{"compound": "Ba3SrMn4F16", "space_group": "Cm", "method": "PBE+U", "cell length a [Å]": 19.49, "unit cell dimension b [Å]": 4.238, "lattice constant c [Å]": 11.96, "β (conventional cell) [deg]": 127.3}
{"compound": "I1 Mg1 P1 Zn1", "space_group": "#156", "system": "P = 2 GPa", "method": "GGA-PBE", "mh* (harmonic average over directions) [m0]": 0.536}
{"compound": "Ag2 Br3 Cu1", "space_group": "#164", "method": "GGA-PBEsol", "cell length a [Å]": 3.874, "lattice constant c [Å]": 9.855, "crystal density [g cm⁻³]": 6.728, "nearest-neighbor distance averaged over all atoms [Å]": 2.742}
{"compound": "Mo3 S4 Se2", "space_group": "#164", "method": "rVV10", "DOS at EF [states/eV per atom]": 0.459}
{"compound": "K1 Na1 Nb1 O6 Sb1", "space_group": "#216", "system": "under biaxial strain of +1.5% in the (110) plane", "method": "GW (G₀W₀@PBE)", "computed direct band gap [eV]": 3.528}
{"compound": "Au2 Cd1 Se4 Si1", "space_group": "#82", "method": "MACE-MPA-0 (machine-learned potential)", "atomic volume [A^3/atom]": 26.2}
{"compound": "1T-TaSe₂", "space_group": "#164", "system": "-3% equibiaxial strain in (0001), other strain components zero", "method": "r2SCAN+rVV10", "lowest Γ-point phonon frequency excluding acoustic modes (imaginary reported as negative) [cm⁻¹]": 160.8}
{"compound": "ordered Ge₀.₄Si₀.₆", "space_group": "#166", "method": "GFN1-xTB (tight binding)", "atomic volume [A^3/atom]": 22.9}
{"compound": "CsAgF2", "space_group": "R-3m", "method": "HSE06@PBE", "computed direct band gap [eV]": 3.936}
{"compound": "As2 Nb3 Sb2 Ta1", "space_group": "#25", "method": "r²SCAN", "formation energy [eV per atom]": -0.42}
{"compound": "Li2TaNbO6", "space_group": "Fm-3m", "method": "GGA-PBE", "electron effective mass m* [m0]": 0.41}
{"compound": "MgZnSSe", "space_group": "P3m1", "system": "-1.5% biaxial strain in the (0001) plane", "method": "GGA-PBEsol", "computed energy band gap [eV]": 1.55}
{"compound": "Sc2 Se2 Te1", "space_group": "#160", "system": "under biaxial strain of -0.5% in the (0001) plane", "method": "PBE+D3(BJ)", "atomic volume [A^3/atom]": 24.5}
{"compound": "ordered Sn₀.₂₅Si₀.₂₅Ge₀.₅", "space_group": "#25", "method": "MACE-MPA-0 (machine-learned potential)", "atomic volume [A^3/atom]": 25.2}
{"compound": "S6 Sn1 Sr1 Ti2", "space_group": "#123", "method": "GGA-PBEsol", "cell length a [Å]": 4.697, "lattice constant c [Å]": 9.396, "crystal density [g cm⁻³]": 3.960, "nearest-neighbor distance averaged over all atoms [Å]": 2.539, "shortest Sn–X distance (X in the first shell) [Å]": 3.288, "maximum first-shell bond length around tin [Å]": 3.321}
{"compound": "Co1 P1", "space_group": "#62", "method": "GGA-PBEsol", "crystal density [g cm⁻³]": 6.748, "nearest-neighbor distance averaged over all atoms [Å]": 2.180, "cell length a [Å]": 5.002, "unit cell dimension b [Å]": 3.233, "lattice constant c [Å]": 5.471, "average distance from the Co site to its 6 nearest neighbors [Å]": 2.268, "experimental value": "density 6.24 g/cm³ (MnP type), a = 5.08, b = 3.28, c = 5.59 Å (powder X-ray diffraction, on the paper's own axes)"}